Ga$_{4}$PAs$_{3}$ (Pc) (biaxial ε$_{∥}$ = +3%, (010) plane) was studied in PW91, where its volume equals 24.3 Å³/atom.
Within PBEsol, Rb3As5O9 (P31m) (remark: doubtful) is found to have a hole mass (harmonic mean over directions) of 1.868 m_e.
Within PBE, hexagonal In2GaAlO6 (#187) (-1.5% biaxial strain in the (0001) plane) is found to have a strain normal to the (0001) plane of 1.323 %.
Within PBE, ZnCd$_{5}$Te$_{6}$ (C2/m) is found to have a formation energy of -0.27 eV/atom.
GaSbSeTe$_{2}$ (R3m) was studied in PBE+D3(BJ), where its density equals 6.466 g/cm³, its mean distance to the nearest neighbour equals 2.845 Å, its lattice constant a equals 4.051 Å, its lattice constant c equals 28.50 Å and its mean distance from the Ga site to its 6 nearest neighbours equals 2.791 Å.
Cs$_{6}$S$_{2}$ICl (P$\bar{6}$m2) was studied in LDA, where its formation energy equals -1.32 eV/atom.
GeSiN$_{2}$O (P2$_{1}$) (biaxial ε$_{∥}$ = +0.75%, (100) plane) was studied in PBE, where its lattice constant a equals 5.396 Å, its lattice constant b equals 5.066 Å, its lattice constant c equals 5.469 Å, its density equals 3.602 g/cm³, its mean distance to the nearest neighbour equals 1.710 Å and its shortest distance from Si to its first shell of neighbours equals 1.641 Å.
Within LDA, In$_{2}$TeSe (R3m) is found to have a shear modulus (Hill average) of 16.60 GPa, a Young's modulus (Hill average) of 42.33 GPa, an elastic constant C11 of 65.19 GPa, an elastic constant C12 of 22.42 GPa, an elastic constant C13 of 17.99 GPa and an elastic constant C33 of 42.58 GPa.
Within PET-OMat-S (machine-learned potential), thortveitite-type In2Ge2O7 (C2/m) (-1.6% uniaxial strain along [100]) is found to have an energy relative to the unstrained cell of 1.323 meV/atom and a uniaxial stress, positive in tension of -1.929 GPa.
Bi$_{3}$Pd$_{4}$Sb (P$\bar{6}$m2) was studied in MACE-MPA-0 (machine-learned potential), where its lowest optical phonon at the zone centre (negative if imaginary) equals 42.05 cm⁻¹.
CdSnO$_{2}$ (P4mm) (pressure: 6 GPa) was studied in PBE+D3(BJ) (remark: doubtful: the gap is so narrow that the bands may be inverted), where its hole mass (harmonic mean over directions) equals 0.426 m_e.
Within PBE, Ba2YTaO6 (P4/mmm) (+2% uniaxial strain along [110], other dimensions held) is found to have a mean electron effective mass of 0.63 m_e.
Experiment gives ZnS (phase not stated) an electronic permittivity of 5.07 (300 K). Experiment gives ZnS (wurtzite, P63mc) a size of the birefringence of 0.02. Experiment gives ZnS (zincblende, F-43m) a refractive index of 2.4 (300 K). Within PBE, 4H-ZnS (P63mc) is found to have a lowest optical phonon at the zone centre (negative if imaginary) of 55.71 cm⁻¹, a mean electronic relative permittivity of 5.959, a long-wavelength refractive index (mean over directions) of 2.441 and a birefringence (extraordinary less ordinary index) of 0.011.
Al$_{2}$YLaO$_{6}$ (P$\bar{3}$m1) was studied in PBEsol (remark: without LO-TO splitting), where its highest zone-center phonon frequency equals 874 cm-1.
Ta$_{2}$ZrSi$_{6}$ (C222) (biaxial ε$_{∥}$ = -0.8%, (010) plane) was studied in SevenNet-l3i5 (machine-learned potential), where its volume equals 15.1 Å³/atom.
pyrochlore Mn$_{2}$Lu$_{2}$O$_{7}$ was studied in SevenNet-l3i5 (machine-learned potential), where its shear modulus (Hill average) equals 97.83 GPa, its Young's modulus (Hill average) equals 250.2 GPa, its elastic constant C11 equals 323.3 GPa, its elastic constant C12 equals 121.0 GPa, its elastic constant C44 equals 95.69 GPa and its Poisson's ratio (Hill average) equals 0.279.
Within PET-OMAD-S (machine-learned potential), BiNaS$_{2}$ (P$\bar{6}$m2) is found to have a lowest optical phonon at the zone centre (negative if imaginary) of -105.3 cm⁻¹.
CuNiHf$_{2}$ (Amm2) (biaxial ε$_{∥}$ = +1.6%, (010) plane) was studied in PBEsol, where its lattice constant a equals 4.131 Å, its lattice constant b equals 3.157 Å, its lattice constant c equals 9.972 Å, its density equals 12.24 g/cm³, its mean distance to the nearest neighbour equals 2.635 Å and its shortest distance from Hf to its first shell of neighbours equals 2.679 Å.
Within SevenNet-0 (machine-learned potential), Al$_{6}$N$_{5}$As (P3m1) (remark: doubtful: it relaxed to a cell whose proportions differ from the given one's by over 8%) is found to have a formation energy of -1.13 eV/atom.
Co$_{2}$Rh (C2/m) (-2% [010] uniaxial strain) was studied in PBEsol, where its theoretical band gap equals 0.00 eV.
VLiCs$_{2}$O$_{4}$ (Cmc2$_{1}$) was studied in r2SCAN, where its net magnetic moment equals 0.00 μB/atom.
gamma-MoC was studied in r2SCAN (remark: without LO-TO splitting), where its highest zone-center phonon frequency equals 602 cm-1.
In the lab, AlGa3N4 (alloy, P63mc) shows a band gap of 3.95 eV (film, 106 nm, 300 K, spectroscopic ellipsometry). AlGa$_{3}$N$_{4}$ (P3m1) was studied in PBE, where its theoretical smallest direct gap equals 2.305 eV.
Within HSE06, YbBaPBr (R3m) (remark: 4f levels left out) is found to have a theoretical band gap of 2.08 eV.